crystal & symmetry & case & lab value & theory & remark & calculated VBM–CBM gap [eV] \\
\hline
PdZnAl$_{4}$(11$\bar{2}$0) & #166 & 4.2 Å slab & - & GGA-PBEsol & - & 0.0 \\
GeSiO$_{4}$(100) & #31 & 7.0 Å slab & - & PBE0@PBE & - & 3.6 \\
lead oxalate & #2 & - & - & DFT-LDA & - & 2.6 \\
BaSrSn$_{2}$O$_{4}$ & #4 & - & - & r2SCAN meta-GGA & - & 2.0 \\
WMoSe$_{3}$Te & #31 & 2D form, 2-layer & - & HSE06@PBE & - & 1.4 \\
WSeS & C2/m & - & WSeS (P3m1): optical gap 1.9 eV (film, 1 layer, 0 K, photoluminescence) & GLLB-SC & - & 1.4 \\
BiSbSTe$_{2}$ & #160 & 2D form, 3-layer & - & PBE+D3 & - & 0.0 \\
SnSSe & #11 & 2D form, 2-layer & SnSSe (alloy, P-3m1): band gap 1.59 eV (nanostructure, diffuse reflectance) & PBE+D3 & - & 0.8 \\
orthorhombic palladium diselenide(100) & - & 12.6 Å slab & bulk PdSe2 (layered pentagonal, Pbca): band gap 0.49 eV (300 K, photoconductor spectral response) & GGA-PBE & - & 0.0 \\
Al$_{3}$Ga$_{5}$As$_{8}$ & #8 & - & - & HSE03 & - & 1.7 \\
bismuth(III) telluride & #166 & 2D form, 2-layer & Bi2Te3 (rhombohedral tetradymite, R-3m): band gap 0.14 eV (film, 10 layers, 300 K, ARPES) & PBE+D3(BJ) & - & 0.6 \\
Sb$_{4}$SSe$_{2}$Te$_{3}$ & #8 & - & - & HSE06 hybrid DFT & - & 0.4 \\
Zr$_{2}$SnGeO$_{8}$ & #71 & - & - & HSE06@PBE & - & 3.8 \\
InVSe4 & Pmn21 & sheet, 1 layer & - & vdW-DF-C09 & - & 0.0 \\
Zr$_{2}$CO & #123 & - & - & GGA-PBEsol & - & 0.0 \\
WMoSi4 & Cmmm & (100) surface, 4.5 Å film & - & DFT-LDA & - & 0.0 \\
MgGeN2 & P3m1 & (11-20) surface, 9.7 Å film & MgGeN2 (Pna21): band gap 4.28 eV (film, optical transmittance) & r2SCAN+D3(BJ) & - & 1.2 \\
MoSeTe & #31 & 2D form, thickness 1 layer & - & PBE+D3(BJ) & - & 0.0 \\
SnGeSe$_{4}$ & - & 2D form & - & DFT-LDA & - & 0.2 \\
β-mercuric sulfide(110) & - & 8.3 Å slab & HgS (F-43m): optical gap 0.54 eV (film, absorption edge from transmission and reflection) & PW91 & - & 0.8 \\
indium & - & (001)-oriented film, around 9 angstroms thick, outermost indium swapped out for gallium & - & GGA-PBE & - & 0.0 \\
PtPdSe$_{2}$Te$_{2}$ & - & 2D form & - & PBE0@PBE & - & 2.7 \\
Cs2O & R-3m & - & band gap 2.0 eV (n-type) & PBE0@PBE & - & 2.5 \\
zinc tin antimonide(110) & #122 & 6.7 Å slab & bulk ZnSnSb2 (I-42d): band gap 0.4 eV & HSEsol & doubtful: the gap is so narrow that the bands may be crossed or inverted & 0.1 \\